Computed values

| Compound | Symmetry | experiment | Theory | Result |
|---|---|---|---|---|
| Na2PdC2 | P-3m1 | smallest direct gap 2.09 eV (powder, diffuse reflectance) | hybrid DFT (HSE06) | theoretical bandgap 1.50 eV |
| Tc2Hg3O8 | P-1, No. 2 | - | r2SCAN+rVV10 | ΔH_f -1.14 eV atom⁻¹ |
| WPb2SrO6 | R3, No. 146 | - | hybrid DFT (HSE06) | theoretical bandgap 3.54 eV |
| YB2C2 | P4/mbm, No. 127 | - | DFT (r2SCAN) | ΔH_f -0.54 eV atom⁻¹ |
| Co2K2O5 | Fdd2, No. 43 | - | r2SCAN+U | ΔH_f -1.19 eV atom⁻¹ |
| Li2NaB2O4F | Ibam, No. 72 | - | DFT (r2SCAN) | net spin moment 0.00 μB/atom |
| SnLi4S4 | I222, No. 23 | - | DFT-PBEsol | net spin moment 0.00 μB/atom |
| ordered Ge0.5Si0.5F4 | P-43m, No. 215 | - | rev-vdW-DF2 | ΔH_f -2.79 eV atom⁻¹ |